{"compound": "ZrHfS2Se2", "space_group": "Cm", "system": "isolated sheet, 1L nanosheet", "method": "PBE+D3(BJ)", "valence band maximum below the vacuum level [eV]": 5.72}
{"compound": "BAlPSb", "space_group": "Pmm2", "system": "neutral B-on-P antisite, 32-atom cell", "method": "r2SCAN", "DOS within ~0.4 eV of E_F [states/eV per atom]": 0.134}
{"compound": "B4 MgO", "system": "neutral vacancy on the Mg sublattice, 48-site supercell", "method": "r2SCAN", "M_tot per cell [Bohr magnetons]": 2, "largest local magnetic moment (spin contribution) [Bohr magnetons]": 0.481}
{"compound": "CoMnF4", "system": "film with its surfaces parallel to the (100) planes, thickness ≈ 10 Å, indexed as {110} in the underlying tetragonal cell, Cl substituted for the outermost F", "method": "PBEsol", "work function Φ [eV]": 5.58}
{"compound": "ZrHfSeO5", "system": "isolated sheet", "method": "LDA", "remark": "doubtful", "valence band maximum below the vacuum level [eV]": 5.04}
{"compound": "Al5Nb3", "space_group": "Pmmm", "system": "neutral vacancy on the Al sublattice (site 1 of 4), 32-site supercell", "method": "PBEsol", "average displacement of first-nearest-neighbor atoms away from the defect site [Å]": -0.028, "largest host-atom relaxation distance [Å]": 0.068}
{"compound": "body-centered cubic Au", "system": "(110) facet, d_slab = 9.2 Å", "method": "r2SCAN", "DOS within ~0.2 eV of E_F [states/eV per atom]": 0.290}
{"compound": "alpha-NaFeO2-type HfSrN2", "system": "(11-20) facet, d_slab = 4.9 Å", "method": "PW91", "E_vac − E_CBM [eV]": 1.91}
{"compound": "H-LaBO3", "method": "CHGNet 0.3.0 (machine-learned potential)", "mean atomic volume [Å³ per atom]": 13.1, "observed": "volume = 12.86 Å³/atom (diffraction)"}
{"compound": "Al2YLaO6", "space_group": "R32", "method": "r2SCAN", "remark": "doubtful", "harmonic average of the effective mass of holes over crystal directions [m0]": 1.016}
{"compound": "HgMgSeTe", "space_group": "R3m", "system": "(11-20) surface, 11.2 Å film", "method": "PBE", "valence band maximum below the vacuum level [eV]": 5.31}
{"compound": "Ta2ZrC3", "space_group": "P-3m1", "system": "(10-10) facet, d_slab = 5.5 Å", "method": "PBEsol", "mean nearest-neighbor separation [Å]": 2.038, "height difference between the highest and lowest nuclei in the film [Å]": 4.309, "smallest interatomic separation [Å]": 1.985}
{"compound": "MoReS4", "system": "Bi substituting for Re in a sheet, under +1.6% of biaxial strain in its plane, 25% Bi", "method": "PBE", "DOS within ~0.4 eV of E_F [states/eV per atom]": 0.171}
{"compound": "Hg5AgScZr", "space_group": "Amm2", "method": "PBEsol", "E_form [eV per atom]": -0.27}
{"compound": "Sn3PbSe2Te2", "space_group": "I4/mmm", "method": "vdW-DF2", "calculated band gap [eV]": 0.18}
{"compound": "Sn2Li5", "space_group": "R-3m", "method": "MACE-MPA-0 (machine-learned potential)", "mean atomic volume [Å³ per atom]": 18.1, "observed": "volume = 18.37 Å³/atom (diffraction)"}
{"compound": "Mg3Se2S", "space_group": "Cmc21", "method": "PET-MAD-S 1.6 (machine-learned potential)", "E_form [eV per atom]": -1.54}
{"compound": "hexagonal MnNiGe", "space_group": "P63/mmc", "method": "r2SCAN", "DOS within ~0.4 eV of E_F [states/eV per atom]": 0.540, "spin polarization ratio near the Fermi energy [%]": -38.30, "largest local magnetic moment (spin contribution) [Bohr magnetons]": 3.592}
{"compound": "zinc-blende SnC", "space_group": "F-43m", "method": "PBEsol", "Voigt–Reuss–Hill shear modulus [GPa]": 87.99, "E_VRH [GPa]": 216.8, "elastic constant C11 [GPa]": 210.0, "elastic constant C12 [GPa]": 97.04, "elastic constant C44 [GPa]": 118.5, "Poisson's ratio (Hill)": 0.232}
{"compound": "K2PtCl6-type WRb2Cl6", "system": "neutral W self-interstitial, 36 atoms per supercell, pure elements as reference", "method": "PBEsol", "E_form [eV]": 3.94}
{"compound": "Pb4HfZrTi2O12", "space_group": "I4mm", "method": "mBJ", "harmonic average of the effective mass of holes over crystal directions [m0]": 0.629}
{"compound": "Sn2SiGe3", "space_group": "P3m1", "method": "PET-OMat-S (machine-learned potential)", "Voigt–Reuss–Hill shear modulus [GPa]": 32.11, "E_VRH [GPa]": 79.52, "elastic constant C11 [GPa]": 97.11, "elastic constant C12 [GPa]": 30.44, "elastic constant C13 [GPa]": 22.79, "elastic constant C33 [GPa]": 109.7}
{"compound": "ZnBaF4", "space_group": "Cmc21", "system": "(110) facet, d_slab = 12.1 Å", "method": "PBEsol", "surface energy γ [J/m²]": 0.52}
{"compound": "TiS3", "system": "neutral vacancy on the Ti sublattice in a sheet, 32-site supercell", "method": "r2SCAN", "remark": "doubtful", "work function Φ [eV]": 5.32}
{"compound": "InGaSb2", "space_group": "P3m1", "method": "PET-OMAD-S+D3(BJ) (machine-learned potential)", "mean atomic volume [Å³ per atom]": 30.4}
{"compound": "ordered ZnS0.5Se0.5", "space_group": "P3m1", "system": "neutral vacancy on the Zn sublattice (site 6 of 6), 36-site supercell", "method": "PBE", "average displacement of first-nearest-neighbor atoms away from the defect site [Å]": -0.159, "largest host-atom relaxation distance [Å]": 0.159}
{"compound": "Hg6CdSe2Te5", "space_group": "R3m", "system": "Sb on the Te site (site 5 of 5), 6.67% Sb doping", "method": "PBEsol", "calculated electronic gap between occupied and empty levels [eV]": 0.000}
{"compound": "AlGaInSb3", "space_group": "P3m1", "system": "neutral vacancy on the Al sublattice, 24 atoms per supercell, pure elements as reference", "method": "PBE+D4", "E_form [eV]": 1.62}
{"compound": "Al2GaInSb4", "space_group": "Pm", "system": "neutral Sb-on-Ga antisite defect, 32-site supercell", "method": "PBEsol", "average displacement of first-nearest-neighbor atoms away from the defect site [Å]": 0.266, "largest host-atom relaxation distance [Å]": 0.455}
{"compound": "BiNaS2", "space_group": "R-3m", "system": "(11-20) facet, d_slab = 16.1 Å", "method": "PBEsol", "calculated min. direct gap [eV]": 1.462, "observed": "BiNaS2 (alloy, Fm-3m): band gap = 1.4 eV (nanostructure, optical absorption)"}
{"compound": "Pb4Pt", "space_group": "P4/nbm", "system": "(100) facet, d_slab = 10.0 Å", "method": "r2SCAN", "remark": "doubtful: it includes the strain energy of another functional's geometry", "surface energy γ [J/m²]": 0.54}
{"compound": "orthorhombic CoTe2", "method": "LDA", "DOS within ~0.4 eV of E_F [states/eV per atom]": 0.764, "largest local magnetic moment (spin contribution) [Bohr magnetons]": 0.000}